DFT results

At the r2SCAN level, ordered Ta$_{1.5}$Nb$_{1.5}$Te (R32) ((1+1) SL) shows a crystal density of 12.22 g cm⁻³, a mean nearest-neighbour distance of 2.711 Å, a lattice parameter a of 7.452 Å, a lattice constant c of 9.128 Å, a mean Nb–neighbor distance (14 nearest neighbors) of 3.064 Å and a mean Ta–neighbor distance (14 nearest neighbors) of 3.060 Å. At the PBEsol level, Ni$_{2}$TeSe$_{3}$S$_{3}$ (P31m) ((1+1) SL) shows a crystal density of 5.884 g cm⁻³, a mean nearest-neighbour distance of 2.387 Å, a lattice parameter a of 6.292 Å, a lattice constant c of 4.758 Å, a mean Se–neighbor distance (2 nearest neighbors) of 2.438 Å and a mean S–neighbor distance (2 nearest neighbors) of 2.295 Å. At the HSE06 level, ordered Cd$_{0.5}$Hg$_{0.5}$CN$_{2}$ (R$\bar{3}$m) ((2+2) SL) shows a crystal density of 5.943 g cm⁻³, a mean nearest-neighbour distance of 1.520 Å, a lattice parameter a of 3.622 Å, a lattice constant c of 58.00 Å, a mean Cd–neighbor distance (6 nearest neighbors) of 2.396 Å and a mean Hg–neighbor distance (6 nearest neighbors) of 2.418 Å. At the r2SCAN+rVV10 level, MnNiSeS (P$\bar{4}$m2) ((4+4) SL) shows a crystal density of 5.447 g cm⁻³, a mean nearest-neighbour distance of 2.226 Å, a lattice parameter a of 3.606 Å, a lattice constant c of 21.06 Å, a mean S–neighbor distance (4 nearest neighbors) of 2.179 Å and a mean Se–neighbor distance (4 nearest neighbors) of 2.312 Å. At the r2SCAN level, LaCoGe$_{2}$Si (I4mm) shows a crystal density of 6.862 g cm⁻³, a mean nearest-neighbour distance of 2.459 Å, a lattice parameter a of 4.306 Å, a lattice constant c of 9.688 Å and a mean Co–neighbor distance (5 nearest neighbors) of 2.339 Å. At the r2SCAN level, Zr2NbVC2N2 (P2/m) (2 + 2 superlattice) shows a crystal density of 6.997 g cm⁻³, a mean nearest-neighbour distance of 2.197 Å, a lattice parameter a of 5.438 Å, a b-axis lattice constant of 3.084 Å, a lattice constant c of 10.71 Å and a conventional unit cell angle β of 90.31 degrees. Experiment gives LaFeGe3 (I4mm) a = 4.368, c = 9.985 Å (powder X-ray diffraction). At the PBEsol level, LaFeGe3 (I4mm) shows a crystal density of 7.498 g cm⁻³, a mean nearest-neighbour distance of 2.453 Å, a lattice parameter a of 4.302 Å, a lattice constant c of 9.876 Å and a mean La–neighbor distance (17 nearest neighbors) of 3.278 Å. According to r2SCAN, NbVC2 (Pmmn) (2 + 2 superlattice) has a crystal density of 6.861 g cm⁻³, a mean nearest-neighbour distance of 2.120 Å, a lattice parameter a of 3.063 Å, a b-axis lattice constant of 4.344 Å, a lattice constant c of 6.107 Å and a mean Nb–neighbor distance (6 nearest neighbors) of 2.198 Å.